anatase-type SnO2 was studied in DFT (PBE), where its volume per atom equals 14.5 Å^3/atom. In the lab, SnO2 (P42/mnm) shows a volume of 11.91 Å³/atom (diffraction).
Pb2Al (space group I4/mmm) was studied in WC, where its average DOS within approximately ±0.2 eV of the Fermi level equals 0.631 states/eV per atom.
Lu4Ni9As5 (space group R-3m) was studied in DFT (PBE), where its volume per atom equals 15.0 Å^3/atom.
Within DFT (PBE), ZrVPt2Si2 (space group Pmn21) (spins ferromagnetic) is found to have a ΔE_f of -0.89 eV/atom.
cubic ReO3 (+1.5% biaxial strain in the (110) plane, other dimensions held) was studied in DFT (PBEsol) (remark: doubtful), where its average DOS within approximately ±0.2 eV of the Fermi level equals 0.231 states/eV per atom.
Within DFT (r2SCAN), V3GeN (space group Cmcm) (at 7.5 GPa) is found to have a calculated bandgap of 0.00 eV.
Within BLYP, HfGeO4 (space group P-4m2) (remark: doubtful: it includes the strain energy of another functional's geometry) is found to have a ΔE_f of -2.30 eV/atom.
A sheet of MgI2 (-1.6% uniaxial strain in its plane, at right angles to a shortest lattice vector) was studied in PBE+D3(BJ), where its CBM depth below vacuum equals 2.72 eV.
LiAlTi2O6 (space group P4/mmm) was studied in SevenNet-0 (machine-learned potential), where its lowest optical phonon frequency at Γ (imaginary shown as negative) equals -316.6 cm^-1.
Within SevenNet-l3i5 (machine-learned potential), ZrSiGe2 (space group P-4m2) (remark: doubtful: it relaxed to a cell whose proportions differ from the given one's by over 8%) is found to have a lowest optical phonon frequency at Γ (imaginary shown as negative) of 31.08 cm^-1.
Within DFT (LDA), Sn2GeSi (space group Pmm2) (+1% biaxial strain in the (001) plane) is found to have a lattice parameter a of 4.234 Å, a lattice parameter b of 4.287 Å, a c of 5.973 Å, a density of 5.179 g/cc, an average nearest-neighbour interatomic distance of 2.538 Å and a minimum distance from Sn to its nearest neighbors of 2.585 Å.
rock-salt SiC was studied in DFT (LDA), where its volume per atom equals 8.1 Å^3/atom. When SiC (R3m) is measured, the volume is 10.35 Å³/atom (diffraction).
Within DFT (PBEsol), FeCoPt (space group Imm2) (+2% uniaxial strain along [010]) is found to have a longest Pt–X distance (X = first-shell neighbor) of 2.618 Å and an average transverse strain of -0.776 %.
Within DFT (LDA), CoNiGeSi (space group Pmc21) is found to have an average DOS within approximately ±0.2 eV of the Fermi level of 0.350 states/eV per atom.
Al3AsSb2 (space group P3m1) (+4.5% shear strain between [0001] and [1-100]) was studied in DFT (PBEsol), where its lowest optical phonon frequency at Γ (imaginary shown as negative) equals 43.19 cm^-1.
LuRu2Si2 (space group I4/mmm) was studied in DFT (PBEsol) (remark: without LO-TO splitting), where its highest optical phonon frequency at Γ equals 432 cm^-1.